First-principles data

* ordered K0.5Na0.5Ta0.5Nb0.5O3 (Pmm2, orthorhombic): PBE cell volume per atom 12.9 Å^3/atom
* ordered Ba0.25Sr0.25Ca0.5TiO3 (I4/mmm, tetragonal): PBE cell volume per atom 12.1 Å^3/atom
* NaTaO3 (R3c): PBEsol cell volume per atom 11.9 Å^3/atom [measured: NaTaO3 (Pnma): volume = 12.54 Å³/atom (diffraction)]
* copper sulfide CuS (Cmcm, orthorhombic): MACE-MPA-0 (machine-learned potential) cell volume per atom 17.1 Å^3/atom [measured: volume = 16.71 Å³/atom (8 K, diffraction)]
* Zr4C3N (Pm-3m): PBE cell volume per atom 12.9 Å^3/atom
* scheelite-type WCaO4: LDA cell volume per atom 12.2 Å^3/atom [measured: volume = 13.03 Å³/atom (diffraction)]
* As2Te3 (C2/m): PBE+D3(BJ) cell volume per atom 27.4 Å^3/atom [measured: volume = 28.45 Å³/atom (diffraction)]
* ordered Zr0.5Ti0.5Si (Pmc21, orthorhombic): PBE cell volume per atom 16.5 Å^3/atom
* trigonal NbLiO3: MACE-MPA-0 (machine-learned potential) cell volume per atom 11.2 Å^3/atom [measured: volume = 10.61 Å³/atom (293 K, diffraction)]
* hafnium zirconium nitride HfZr2N3 (I4/mmm, tetragonal): MACE-MPA-0 (machine-learned potential) cell volume per atom 12.1 Å^3/atom
* CdHg3Se4 (P-43m): Stillinger-Weber (force field) cell volume per atom 28.0 Å^3/atom
* niobium oxide Nb2O5 (Cm, monoclinic): MACE-MPA-0 (machine-learned potential) cell volume per atom 13.5 Å^3/atom [measured: Nb2O5 (C2/c): volume = 11.91 Å³/atom (diffraction)]
* titanium sulfide TiS2 (P-3m1, trigonal): PBE+D3(BJ) cell volume per atom 17.9 Å^3/atom [measured: volume = 18.96 Å³/atom (diffraction)]
* In3NP2 (Pm, monoclinic): r2SCAN cell volume per atom 21.9 Å^3/atom
* γ-SnF2 (P41212): PBEsol cell volume per atom 17.5 Å^3/atom [measured: SnF2 (P212121): volume = 18.11 Å³/atom (diffraction)]
* ordered ZrGe0.5Si0.5O4 (I-4, tetragonal): rigid-ion Morse (force field) cell volume per atom 10.2 Å^3/atom